Computed values

| Crystal | Symmetry | Case | Method | Remark | Result | experiment |
|---|---|---|---|---|---|---|
| CaNi4Ge6 | I-42m | - | HSE | doubtful: it includes the strain energy of another functional's geometry | ΔH_f -0.29 eV per atom | - |
| HfSSe | #12 | - | HISS | - | m_e* 0.56 m0 | - |
| Pb₅HgTe₆ | #12 | (010) surface plane, d_slab = 13.5 Å | HSE | - | E_vac − E_VBM 4.89 eV | - |
| Y₂Sc₃GaN₆ | #12 | - | N12 | - | bulk modulus B 188 GPa | - |
| zhangpeishanite (BaFCl) | - | - | GGA-PBEsol | - | volume per atom 22.8 Å³ per atom | volume = 23.25 Å³/atom (diffraction) |
| In₅Ga₂P₅As₂ | #44 | antimony incorporated on the arsenic sublattice (next to 4 In), site fraction 1/4 | PBEsol+D3(BJ) | doubtful: it includes the strain energy of another functional's geometry | ΔE_sub 0.64 eV | - |
| YPt2Cu | I4/mmm | - | MS-PBEl | doubtful: it includes the strain energy of another functional's geometry | ΔH_f -0.73 eV per atom | - |
| Cs₂ThH₂S₄ | #2 | (110) surface plane, d_slab = 9.8 Å | r²SCAN | - | electron affinity 1.81 eV | - |
| BaCaZnAs₂ | #36 | - | HSE | - | cell length a 4.353 Å; cell parameter along the b axis 17.31 Å; c 7.130 Å; crystallographic density D_x 4.854 g/cm3; average nearest-neighbor distance ⟨d_NN⟩ 2.804 Å; minimum nearest-neighbour distance 2.568 Å | - |
| Mo₂Si | #162 | - | r²SCAN | - | near-Fermi-level density of states (DOS, window half-width ≈ 0.4 eV) 0.452 states/eV per atom | - |
| SrRh₂B₂ | #70 | - | GGA-PBEsol | - | near-Fermi-level density of states (DOS, window half-width ≈ 0.4 eV) 0.239 states/eV per atom | - |
| Ba₅SrTi₄O₁₄ | #38 | - | HSE | - | volume per atom 13.9 Å³ per atom | - |
| Ag₃La₂GaO₆ | #12 | - | GGA-PBEsol | - | hole eff. mass (directional harmonic avg.) 1.538 m0; highest phonon frequency at q = 0 for the cell used in the calculation 601.6 1/cm | - |
| MgHf₂In | #123 | - | MS0 | - | near-Fermi-level density of states (DOS, window half-width ≈ 0.4 eV) 0.799 states/eV per atom | - |
| In₂BiO₂ | #69 | - | HSE | - | calculated electronic band gap 0.00 eV | - |
| L12 Fe₃Ga | #221 | - | mBEEF | - | magnetic moment 1.82 Bohr magnetons per atom | - |
| Ca2CuN2 | I4/mmm | neutral N-on-Cu antisite, 25-atom cell, from the pure elements | HSE | doubtful: it includes the strain energy of another functional's geometry | defect formation enthalpy ΔH_f -2.83 eV | - |
| MgPb₄S₂Se₃ | #160 | - | HSE | - | calculated electronic band gap 0.72 eV | - |
| TiV₂ | #227 | - | WC | - | near-Fermi-level density of states (DOS, window half-width ≈ 0.4 eV) 2.260 states/eV per atom | - |
| gallium(III) arsenate | #20 | (110) surface plane, d_slab = 15.0 Å | GGA-PBEsol | - | electron affinity 5.33 eV | - |
| NbAu₄ | - | (0001)-oriented film, thickness ≈ 12 Å, indexed as {111} in the underlying cubic cell | MGGAC | - | E_vac − E_F 4.86 eV | - |
| ScZnSn | #62 | (001) surface plane, d_slab = 12.3 Å | HSE | doubtful: it includes the strain energy of another functional's geometry | surface energy γ 0.96 J m-2 | - |
| Ru2Co3Ni2 | R3m | (11-20) surface, 3.8 Å film | GGA-PBEsol | - | surface energy γ 2.84 J m-2 | - |
| TiNb₃Co₇Cu | #160 | lithium incorporated on the copper sublattice, site fraction 1/4 | r2SCAN+rVV10 | - | near-Fermi-level density of states (DOS, window half-width ≈ 0.4 eV) 1.282 states/eV per atom | - |
| Ni3AgSn3 | Cm | - | r²SCAN | - | cell length a 12.13 Å; cell parameter along the b axis 4.110 Å; c 5.063 Å; crystallographic density D_x 8.848 g/cm3; average nearest-neighbor distance ⟨d_NN⟩ 2.562 Å; conventional unit cell angle β 107.8 degrees | - |
| 5H-CaAlSi | #187 | cadmium incorporated on the calcium sublattice (site 3 of 3), site fraction 1/15 | vdW-DF2 | - | near-Fermi-level density of states (DOS, window half-width ≈ 0.4 eV) 0.313 states/eV per atom | - |
| Cu₃AsS₄ | #215 | silicon incorporated on the copper sublattice, site fraction 1/12 | HISS | doubtful: the result may owe much to the strain of another method's geometry | near-Fermi-level density of states (DOS, window half-width ≈ 0.4 eV) 0.180 states/eV per atom | - |
| ScNb₂B₄ | #71 | (010) surface plane, d_slab = 8.4 Å | r²SCAN | - | E_vac − E_F 4.25 eV | - |
| Hf₄ZrSe₁₀ | #12 | neutral hafnium-site vacancy (site 2 of 2), 45-atom supercell, referenced to the pure elements | HSE06+D3(BJ) | doubtful: it includes the strain energy of another functional's geometry | defect formation enthalpy ΔH_f 8.20 eV | - |
| TiIrGe | Pnma | (001) surface, 3.7 Å film | mBEEF | - | E_vac − E_F 3.80 eV | - |
| RhPtNi₂ | #119 | (100) surface plane, d_slab = 5.5 Å | r²SCAN | - | surface energy γ 2.37 J m-2 | - |
| TiCoAgAl | #99 | - | PET-OMat-S (machine-learned potential) | - | shear modulus (VRH average) 53.61 GPa; Hill-averaged Young's modulus 140.4 GPa; C11 172.3 GPa; C12 93.26 GPa; C13 99.91 GPa; C33 174.4 GPa | - |